| crystal | space group | system | method | calculated smallest direct gap [eV] | expt. |
|---|---|---|---|---|---|
| beta-sodium disulfide (11-20) surface | - | t_film = 6.8 Å | HSE06@PBE | 2.354 | - |
| Pb3S2Se (100) surface | C2/m | t_film = 12.9 Å | DFT-HSE06 | 1.579 | - |
| SnSSe | P3m1 | sheet, 3 monolayers | HSE06@PBE | 1.739 | - |
| ordered Sc0.5In0.5N | P3m1 | - | TPSS | 1.423 | - |
| ordered Ca0.5Ba0.5S (11-20) surface | R-3m | t_film = 6.3 Å | HSE06@PBE | 2.509 | - |
| Ge3H | - | sheet, H → Br in the outermost H layer | DFT-HSE06 | 0.973 | - |
| cesium strontium bromide | Pnma | - | PBE+D4 | 4.721 | - |
| ordered MgS0.6Se0.4 (010) surface | Cm | t_film = 4.1 Å | DFT-HSE06 | 4.340 | - |
| C2Si (11-20) surface | P3m1 | t_film = 8.8 Å | DFT-r2SCAN | 0.299 | - |
| BiSbSe2Te | R3m | sheet, 2 monolayers | LDA (VWN) | 0.525 | bulk BiSbSe2Te (alloy, R-3m): band gap 0.26 eV (5 K, onset of infrared transmittance) |
| ordered Na0.5Li0.5Cl (110) surface | P4/mmm | t_film = 13.4 Å | DFT-HSE06 | 6.579 | - |
| cuprite cuprous oxide (111) surface | - | t_film = 9.8 Å | HSEsol | 1.922 | bulk Cu2O (cuprite, Pn-3m): band gap 2.1 eV |
| GeSiO4 | Pmn21 | (100) surface, 4.2 Å film | revPBE+D3(BJ) | 0.239 | - |
| titanium dioxide(B) | - | (110) facet, t_film = 10.7 Å | HSEsol | 4.315 | bulk TiO2 (anatase, I41/amd): smallest direct gap 3.98 eV (experiment quoted from earlier work) |
| beta-mercury sulfide (110) surface | F-43m | t_film = 4.2 Å | DFT-HSE06 | 2.075 | HgS (F-43m): optical gap 0.54 eV (film, absorption edge from transmission and reflection) |
| ordered NaBr0.5Cl0.5 (110) surface | P4/mmm | t_film = 8.7 Å | PBE0@PBE | 6.618 | - |